As measured, BaF2 (Fm-3m) has a band gap of 10.59 eV (fluorite, low temperature). We ran DFT-HSE06 on frankdicksonite (BaF<sub>2</sub>) and found that its calculated band gap E<sub>g</sub> is 8.76 eV.

When Mg<sub>2</sub>Zn<sub>5</sub>Ge<sub>4</sub>TeO<sub>18</sub> (P3) is calculated with DFT-HSE06, the calculated band gap E<sub>g</sub> is 4.26 eV.

We ran PBEsol on Si: silicon with 1 Sb added and 3 Si removed, in charge state +1, structure 0cf673 and found that its energy referenced to the starting point is -0.65 eV.

We ran DFT-r2SCAN on BaSrPdAl (P3m1) and found that its largest atomic magnetic moment is 0.07 μB, its saturation magnetization is 0.04 T and its magnitude of the spin polarization at the Fermi level is 24 %.

When B2 MgRh (110) is calculated with DFT-PBE, the work function is 4.27 eV.

We ran r2SCAN+rVV10 on BiMgAsTe<sub>4</sub> (C2/m) and found that its net magnetic moment μ is 0.00 μB per atom.

When Cd (P-3m1) (face: (0 0 1)) is calculated with a learned potential, on slabs that it relaxed and DFT didn't, the area-weighted surface energy of the Wulff shape (MLIP-relaxed slabs, no DFT relaxation) is 0.57 J m-2, the relative area of the predominant {hkl} family on the equilibrium crystal shape (ECS), from MLIP-optimized slabs without DFT reoptimization is 37 %, the flatness of the equilibrium crystal shape from slabs relaxed with a machine-learning potential rather than DFT is 1.36, the elongation of the Wulff polyhedron based on surface slabs relaxed by a machine-learned force field instead of DFT is 1, the ECS sphericity from MLFF-relaxed slabs without DFT relaxation is 0.87 and the relative area of the {001} form in the equilibrium morphology (slabs optimised with a machine-learning force field, not by DFT) is 37 %.

We ran DFT-r2SCAN on CuAlHfSe4 (I-4) and found that its mass per unit volume is 5.51 g/cc, its energy relative to competing phases is 176 meV atom⁻¹ and its cohesive energy is 4.34 eV per atom.

We ran RPBE on tetragonal NdNi2Sn2(1 0 3) (I4/mmm) and found that its DFT (RPBE) adsorption energy for H* is -0.03 eV, its DFT (RPBE) adsorption energy for N* is 0.28 eV and its RPBE adsorption energy of H relative to that of N is -0.30 eV.

We ran DFT-r2SCAN on NaSb(BO<sub>3</sub>)<sub>2</sub> (R-3) and found that its ΔE<sub>f</sub> is -2.20 eV per atom.

We ran DFT-r2SCAN on CsPt<sub>2</sub>Au intermetallic (R-3m) and found that its mean atomic volume is 29.1 Å³ per atom.

When Nb2O4BrCl (P-1) is calculated with r2SCAN+rVV10, the mass per unit volume is 4.54 g/cc, the energy relative to competing phases is 7 meV atom⁻¹ and the cohesive energy is 5.91 eV per atom.

When GaO(OH) (Pnma) is measured, the volume is 8.22 Å³/atom (293 K, diffraction). When GaO(OH) (P2<sub>1</sub>2<sub>1</sub>2<sub>1</sub>) is calculated with DFT-r2SCAN, the mean atomic volume is 7.8 Å³ per atom.

We ran DFT-r2SCAN on Ti<sub>2</sub>W<sub>4</sub>Al<sub>2</sub>C<sub>5</sub> (titanium tungsten aluminum carbide) (P-6m2) and found that its net magnetic moment μ is 0.00 μB per atom.

We ran DFT-r2SCAN on K<sub>4</sub>OBr<sub>2</sub> (I4/mmm) and found that its mass per unit volume is 2.51 g/cc and its energy relative to competing phases is -2 meV atom⁻¹.

As measured, CoSbSe (marcasite type, Pnnm) has a density of 7.68 g/cm³ (298 K, X-ray density). We ran r2SCAN+rVV10 on CoSbSe (P2<sub>1</sub>/c) and found that its mass per unit volume is 7.84 g/cc, its energy relative to competing phases is 8 meV atom⁻¹, its cohesive energy is 3.81 eV per atom and its Fermi-level density of states is 0.12 per eV per atom.

We ran RPBE on NiSbAs (001) (Pbca) (remark: on (001), nearest to Ni) and found that its dissociative adsorption barrier of gas-phase H<sub>2</sub> (RPBE) is 1.21 eV, its transition-state energy E<sub>TS</sub> for dissociative adsorption of H<sub>2</sub> with the RPBE functional is 1.21 eV and its RPBE dissociative adsorption energy of H<sub>2</sub> (adjacent fragments) is 1.20 eV.

When CeNiGe (cerium nickel germanide) (P6<sub>3</sub>/mmc) (ISPIN = 1) is calculated with DFT-r2SCAN, the ΔE<sub>f</sub> is -0.75 eV per atom.

We ran DFT-PBE on half-Heusler NiZnSb (100) (ISPIN = 1) and found that its surface formation energy is 1.11 J m-2.

We ran DFT-r2SCAN on Ti2WAl2C4 (R-3m) and found that its net magnetic moment μ is 0.00 μB per atom.

We ran DFT-r2SCAN on Sr<sub>4</sub>ScAl<sub>3</sub>O<sub>10</sub> (strontium scandium aluminum oxide) (Pnc2) and found that its mass per unit volume is 4.49 g/cc, its energy relative to competing phases is 38 meV atom⁻¹ and its cohesive energy is 6.10 eV per atom.

We ran r2SCAN+rVV10 on BaDyCuTe<sub>3</sub> (barium dysprosium copper telluride) (Cmcm) and found that its ΔE<sub>f</sub> is -1.48 eV per atom.

We ran DFT-r2SCAN on Ir<sub>6</sub>BeSn<sub>5</sub>B (iridium beryllium tin boride) (P-6) and found that its net magnetic moment μ is 0.00 μB per atom.

When BiCu<sub>3</sub>S<sub>3</sub> (bismuth copper sulfide) (P2<sub>1</sub>2<sub>1</sub>2<sub>1</sub>) is calculated with r2SCAN+rVV10, the net magnetic moment μ is 0.00 μB per atom.